We ran DFT-PBEsol on orthorhombic BaCaTi<sub>2</sub>O<sub>6</sub> [Amm2] (keeping the BaSrTi<sub>2</sub>O<sub>6</sub> lattice) and found that its mean distance to the nearest neighbour is 2.036 Å and its mean distance from the Ca site to its 12 nearest neighbours is 2.795 Å.
When InGaSe2 [R3m] is calculated with DFT (LDA), the elastic constant C33 is 40.54 GPa, the elastic constant C44 is 12.15 GPa and the Poisson's ratio (Hill average) is 0.271.
When orthorhombic La<sub>3</sub>NbO<sub>7</sub> [Cmmm] is calculated with SevenNet-0 (machine-learned potential), the shear modulus (Hill average) is 62.26 GPa, the Young's modulus (Hill average) is 161.7 GPa, the Poisson's ratio (Hill average) is 0.298, the longitudinal speed of sound in a polycrystal is 6.017 km/s, the transverse speed of sound in a polycrystal is 3.225 km/s and the elastic Debye temperature is 428.4 K. As measured, La3NbO7 (Pnma) has a Poisson's ratio of 0.267 (polycrystal, 97.3% dense, ultrasonic pulse-echo).
When hexagonal SiSe<sub>2</sub> [P6<sub>2</sub>22] is calculated with HSE06@PBE, the calculated band gap is 1.78 eV. In experiments on SiSe2 (phase not stated), the band gap is 2.4 eV.
When C54 TiSi2 [Fddd] (-2% biaxial strain in the (001) plane) is calculated with DFT (LDA), the density of states within about 0.2 eV of the Fermi level is 0.360 states/eV per atom and the mean in-plane stress, positive in tension is -8.113 GPa.
We ran DFT-PBEsol on monoclinic MgCdCu<sub>4</sub>Si<sub>2</sub>Se<sub>8</sub> [Pm] ((001) in-plane biaxial strain of -2%) and found that its longest distance from Cd to its first shell of neighbours is 2.637 Å and its strain normal to the (001) plane is 2.085 %.
We ran rigid-ion Morse (force field) on ilmenite ZnSnO<sub>3</sub> (+1.5% (0001) biaxial strain, out-of-plane dimension fixed) and found that its energy relative to the unstrained cell is 6.095 meV/atom and its mean in-plane stress, positive in tension is 5.551 GPa.
When trigonal InGa<sub>3</sub>Se<sub>2</sub>S<sub>2</sub> [P3m1] (-1.5% [1-100] uniaxial strain) is calculated with r2SCAN+D4, the volume is 24.2 Å³ per atom.
When hexagonal Mo<sub>3</sub>InTe<sub>3</sub> [P6<sub>3</sub>/m] is calculated with DFT-PBE, the lowest optical phonon at the zone centre (negative if imaginary) is 28.43 cm⁻¹.
When rhombohedral MnGeO<sub>3</sub> [R3c] ((0001) in-plane biaxial strain of -3.6%) is calculated with DFT-PBE, the lattice constant a is 5.010 Å, the lattice constant c is 13.77 Å, the density is 5.844 g/cm³, the mean distance to the nearest neighbour is 1.915 Å, the shortest distance from O to its first shell of neighbours is 1.884 Å and the longest distance from O to its first shell of neighbours is 2.262 Å. When unstrained MnGeO3 (orthopyroxene, Pbca) is measured, the density is 4.777 g/cm³ (calculated from lattice constants, X-ray diffraction).
We ran DFT-PBEsol on tetragonal Ni<sub>6</sub>GaAl [P4/mmm] ((001) in-plane biaxial strain of +1%) and found that its volume is 11.0 Å³ per atom.
We ran r2SCAN+rVV10 on barium monoferrite (BaFe<sub>2</sub>S<sub>4</sub>) ((001) in-plane biaxial strain of +1.6%) and found that its hole mass (harmonic mean over directions) is 2.092 m_e and its largest spin moment on one atom is 3.255 μB.
When rhombohedral Al<sub>2</sub>SbAs [R3m] ((0001) in-plane biaxial strain of -2.4%) is calculated with PET-OMat-S (machine-learned potential) (remark: without LO-TO splitting), the top optical phonon is 355 cm⁻¹.
We ran vdW-DF-C09 on orthorhombic Si<sub>4</sub>GeSn<sub>3</sub> [Cmm2] ((001) in-plane biaxial strain of +0.8%) and found that its calculated band gap is 0.00 eV.
When trigonal ScCu<sub>2</sub>InO<sub>4</sub> [P-3m1] (+1% [1-100] uniaxial strain) is calculated with DFT-PBE (remark: doubtful), the hole mass (harmonic mean over directions) is 2.813 m_e.
We ran DFT-r2SCAN on Nb2WTiO8 [Pm] and found that its lattice constant a is 4.848 Å, its lattice constant b is 2.884 Å, its lattice constant c is 9.711 Å, its density is 6.672 g/cm³, its mean distance to the nearest neighbour is 1.979 Å and its β of the conventional cell is 90.89 °.